compound & symmetry & method & remark & result & measured \\
\hline
Ba1 Cu2 O5 Y1 & P4/mmm, no. 123 & r2SCAN & - & largest atomic magnetic moment 0.64 Bohr magnetons; saturation magnetisation μ_0M_s 0.00 T; absolute value of the spin polarization at E_F 0.0 %; magnetic energy difference ΔE = E_other − E_FM (lowest-energy other order) -71 meV per magnetic atom & - \\
Fe1 Ti1 & P4mm, no. 99 & r2SCAN & the magnetic order is undecided & largest atomic magnetic moment 2.51 Bohr magnetons; saturation magnetisation μ_0M_s 0.36 T; absolute value of the spin polarization at E_F 25 %; magnetic energy difference ΔE = E_other − E_FM (lowest-energy other order) 0.0 meV per magnetic atom & - \\
iron(II) oxide & I-4m2, no. 119 & r²SCAN+U & - & largest atomic magnetic moment 3.27 Bohr magnetons; saturation magnetisation μ_0M_s 0.00 T; magnetic energy difference ΔE = E_other − E_FM (lowest-energy other order) -151.3 meV per magnetic atom & FeO (Fm-3m): ordered moment 4.03 μB (for Fe, for the composition Fe₀.₉₉O, at 8 K, by neutron diffraction, on a powder) \\
Rb2CoF6 & I4/mmm & r2SCAN & - & largest atomic magnetic moment 0.81 Bohr magnetons; saturation magnetisation μ_0M_s 0.08 T & - \\
MnFe2O3(OH)3 & Pmn21 & r²SCAN+U & - & largest atomic magnetic moment 3.90 Bohr magnetons; saturation magnetisation μ_0M_s 0.00 T; magnetic energy difference ΔE = E_other − E_FM (lowest-energy other order) -145 meV per magnetic atom & - \\
As1 La1 Li1 & P6_3/mmc, no. 194 & PBE & - & largest atomic magnetic moment 0.17 Bohr magnetons; saturation magnetisation μ_0M_s 0.08 T; absolute value of the spin polarization at E_F 4 %; magnetic energy difference ΔE = E_other − E_FM (lowest-energy other order) 11 meV per magnetic atom & - \\
Ga1 Li2 Mo1 O4 & Cc, no. 9 & r²SCAN+U & - & largest atomic magnetic moment 1.62 Bohr magnetons; saturation magnetisation μ_0M_s 0.00 T; magnetic energy difference ΔE = E_other − E_FM (lowest-energy other order) -445 meV per magnetic atom & - \\
manganese arsenide & P4/nmm, no. 129 & r2SCAN & - & largest atomic magnetic moment 3.63 Bohr magnetons; saturation magnetisation μ_0M_s 0.00 T; absolute value of the spin polarization at E_F 0.0 %; magnetic energy difference ΔE = E_other − E_FM (lowest-energy other order) -99 meV per magnetic atom & MnAs (P63/mmc): ordered moment 3.3 μB (for Mn, at 4 K, by neutron diffraction); MnAs (hexagonal, P63/mmc): saturation magnetisation 0.842 T \\
LaCrC2 & P4/nmm & r2SCAN & - & largest atomic magnetic moment 3.08 Bohr magnetons; saturation magnetisation μ_0M_s 0.00 T; absolute value of the spin polarization at E_F 0.0 %; magnetic energy difference ΔE = E_other − E_FM (lowest-energy other order) -389.1 meV per magnetic atom & - \\
Ba2 Ge1 Mn4 P3 & P4/mmm, no. 123 & r2SCAN & - & largest atomic magnetic moment 3.67 Bohr magnetons; saturation magnetisation μ_0M_s 0.00 T; absolute value of the spin polarization at E_F 0.0 %; magnetic energy difference ΔE = E_other − E_FM (lowest-energy other order) -363 meV per magnetic atom & - \\
ferric vanadate & I4_1md, no. 109 & r²SCAN+U & - & largest atomic magnetic moment 3.93 Bohr magnetons; saturation magnetisation μ_0M_s 0.00 T; magnetic energy difference ΔE = E_other − E_FM (lowest-energy other order) -71 meV per magnetic atom & FeVO4 (P-1): ordered moment 4.51 μB (for Fe, the largest of three sites, along the ellipse's major axis, at 2 K, by neutron diffraction) \\
Cs1 Fe1 O4 Si1 & F-43m, no. 216 & r2SCAN & - & largest atomic magnetic moment 3.74 Bohr magnetons; saturation magnetisation μ_0M_s 0.00 T; magnetic energy difference ΔE = E_other − E_FM (lowest-energy other order) -25 meV per magnetic atom & - \\
Ba2 Fe1 O6 Ru1 & P6_3mc, no. 186 & r2SCAN & - & largest atomic magnetic moment 3.68 Bohr magnetons; saturation magnetisation μ_0M_s 0.17 T; magnetic energy difference ΔE = E_other − E_FM (lowest-energy other order) -133.8 meV per magnetic atom & - \\
B4 Mn2 Ti1 & Immm, no. 71 & r2SCAN & - & largest atomic magnetic moment 2.35 Bohr magnetons; saturation magnetisation μ_0M_s 0.90 T; absolute value of the spin polarization at E_F 2 %; magnetic energy difference ΔE = E_other − E_FM (lowest-energy other order) 24.3 meV per magnetic atom & - \\
Al2 Eu1 Te4 & I422, no. 97 & PBE & - & largest atomic magnetic moment 6.94 Bohr magnetons; saturation magnetisation μ_0M_s 0.00 T; magnetic energy difference ΔE = E_other − E_FM (lowest-energy other order) -1 meV per magnetic atom & - \\
Ac1 Cs1 O7 Ru2 & P4/mmm, no. 123 & r2SCAN & - & largest atomic magnetic moment 1.18 Bohr magnetons; saturation magnetisation μ_0M_s 0.00 T; magnetic energy difference ΔE = E_other − E_FM (lowest-energy other order) -48 meV per magnetic atom & - \\
Al1 H6 O12 U3 & R-3, no. 148 & r²SCAN+U & - & largest atomic magnetic moment 0.87 Bohr magnetons; saturation magnetisation μ_0M_s 0.00 T; magnetic energy difference ΔE = E_other − E_FM (lowest-energy other order) -8 meV per magnetic atom & - \\
Gd1 Ir4 Ni1 & Cmmm, no. 65 & r2SCAN & - & largest atomic magnetic moment 7.02 Bohr magnetons; saturation magnetisation μ_0M_s 0.40 T; absolute value of the spin polarization at E_F 1 % & - \\
Ca3 Mn1 N3 & Cmcm, no. 63 & r2SCAN & - & largest atomic magnetic moment 1.56 Bohr magnetons; saturation magnetisation μ_0M_s 0.00 T; magnetic energy difference ΔE = E_other − E_FM (lowest-energy other order) -33 meV per magnetic atom & - \\
Fe1 In4 Mn1 O8 & F-43m, no. 216 & r²SCAN+U & the magnetic order is undecided & largest atomic magnetic moment 4.14 Bohr magnetons; saturation magnetisation μ_0M_s 0.06 T; magnetic energy difference ΔE = E_other − E_FM (lowest-energy other order) -8 meV per magnetic atom & - \\
Mn2 O6 Tc1 Ti1 & R3, no. 146 & r2SCAN & - & largest atomic magnetic moment 3.98 Bohr magnetons; saturation magnetisation μ_0M_s 0.75 T; magnetic energy difference ΔE = E_other − E_FM (lowest-energy other order) -187 meV per magnetic atom & - \\
nickel ferrite & P4_122, no. 91 & r2SCAN & - & largest atomic magnetic moment 3.80 Bohr magnetons; saturation magnetisation μ_0M_s 0.33 T; magnetic energy difference ΔE = E_other − E_FM (lowest-energy other order) -300 meV per magnetic atom & NiFe2O4 (Fd-3m): saturation magnetisation 0.33 T (298 K); NiFe2O4 (inverse spinel, Fd-3m): ordered moment 4.73 μB (for Fe, octahedral B site, neutron diffraction) \\
sodium hexafluoroiridate(IV) & P-31m, no. 162 & r2SCAN & - & largest atomic magnetic moment 0.52 Bohr magnetons; saturation magnetisation μ_0M_s 0.00 T; magnetic energy difference ΔE = E_other − E_FM (lowest-energy other order) -2 meV per magnetic atom & - \\
Cl3 Fe1 Rb1 & Cmmm, no. 65 & r²SCAN+U+rVV10 & - & largest atomic magnetic moment 3.58 Bohr magnetons; saturation magnetisation μ_0M_s 0.00 T; magnetic energy difference ΔE = E_other − E_FM (lowest-energy other order) -65 meV per magnetic atom & Cl3 Fe1 Rb1 (P63/mmc): ordered moment 2 μB (for Fe, 1.6 K, neutron powder diffraction) \\
Cr1 Ir2 O6 & P4_2/mnm, no. 136 & r²SCAN+U & - & largest atomic magnetic moment 2.26 Bohr magnetons; saturation magnetisation μ_0M_s 0.00 T; absolute value of the spin polarization at E_F 0.0 %; magnetic energy difference ΔE = E_other − E_FM (lowest-energy other order) -41.8 meV per magnetic atom & - \\
cobalt fluoride & P-3m1, no. 164 & r²SCAN+rVV10 & the magnetic order is undecided & largest atomic magnetic moment 2.62 Bohr magnetons; saturation magnetisation μ_0M_s 0.00 T; magnetic energy difference ΔE = E_other − E_FM (lowest-energy other order) 0.0 meV per magnetic atom & CoF2 (rutile, P42/mnm): ordered moment 2.57 μB (powder, for Co, neutron diffraction) \\
Cr1 Cu1 O3 S1 Sr2 & P4/nmm, no. 129 & r2SCAN & - & largest atomic magnetic moment 2.23 Bohr magnetons; saturation magnetisation μ_0M_s 0.00 T; magnetic energy difference ΔE = E_other − E_FM (lowest-energy other order) -11 meV per magnetic atom & - \\
Eu1 F1 N3 & P4/nmm, no. 129 & r2SCAN & the magnetic order is undecided & largest atomic magnetic moment 6.72 Bohr magnetons; saturation magnetisation μ_0M_s 1.18 T; magnetic energy difference ΔE = E_other − E_FM (lowest-energy other order) 0.0 meV per magnetic atom & - \\
Cl5 Cs3 Mn1 & I4/mcm, no. 140 & PBE & - & largest atomic magnetic moment 4.13 Bohr magnetons; saturation magnetisation μ_0M_s 0.00 T; magnetic energy difference ΔE = E_other − E_FM (lowest-energy other order) 0.0 meV per magnetic atom & - \\
Ti2VIn & P42/mmc & PBE & - & largest atomic magnetic moment 1.35 Bohr magnetons; saturation magnetisation μ_0M_s 0.00 T; absolute value of the spin polarization at E_F 0.0 %; magnetic energy difference ΔE = E_other − E_FM (lowest-energy other order) -65 meV per magnetic atom & - \\
Mn5 P2 Se2 & P6_3mc, no. 186 & r²SCAN+rVV10 & - & largest atomic magnetic moment 4.35 Bohr magnetons; saturation magnetisation μ_0M_s 0.00 T; magnetic energy difference ΔE = E_other − E_FM (lowest-energy other order) -240 meV per magnetic atom & - \\
Be1 Mn1 O4 Rb2 & C2, no. 5 & PBE & - & largest atomic magnetic moment 2.20 Bohr magnetons; saturation magnetisation μ_0M_s 0.30 T; magnetic energy difference ΔE = E_other − E_FM (lowest-energy other order) 18 meV per magnetic atom & - \\